Computed values

We ran HSE06 on CuAuS (Fd-3m) and found that its calculated smallest direct band-gap energy E_g,dir is 2.66 eV.
We ran isotropic Eliashberg theory in PBEsol on BaPtAs (P6₃/mmc, No. 194) and found that its isotropic Eliashberg T_c is 5.9 K.
When Nb₂Cu₂SiP (P4mm, No. 99) is calculated with PBEsol, the atomic volume is 13.5 Å³ per atom.
When Hg₂Ta₂O₇ (C2/c, No. 15) is calculated with r2SCAN (remark: without LO-TO splitting), the highest Γ-point phonon frequency is 946 cm⁻¹.
When TlAg₅CdSe₄ (Cm, No. 8) (element: Tl) is calculated with PET-MAD, harmonic, on a structure that the potential relaxed and DFT didn't, the rms displacement of Tl along one axis at 298 K from a machine-learned potential is 0.214 Å.
When KAlH4 (Cmcm) is calculated with r2SCAN, the mass per unit volume is 1.40 g/cm^3, the decomposition energy ΔE_d (compound minus competing phases) is 41 meV/atom and the atomisation energy per atom is 2.53 eV/atom. Experimentally, KAlH4 (Pnma) has a density of 1.24 g/cm³.
We ran r2SCAN on CuS (F-43m, No. 216) and found that its atomic volume is 17.2 Å³ per atom. Measurements on CuS (P63/mmc) find a volume of 16.96 Å³/atom (295 K, diffraction).
When LiAg(CO₃)₂ (P-1, No. 2) is calculated with the Bethe-Salpeter equation (on r2SCAN's bands), the S_1 exciton binding energy (BSE) is 0.808 eV, the energy of the first bright exciton relative to the lowest singlet exciton is 321 meV, the E(first non-dark singlet) − E(S_1) is 321 meV, the first bright exciton's total oscillator strength is 0.55 per nm³, the oscillator strength of the first bright exciton along its strongest polarization direction is 1.6 per nm³ and the singlet–triplet energy gap ΔE_ST is 369.9 meV.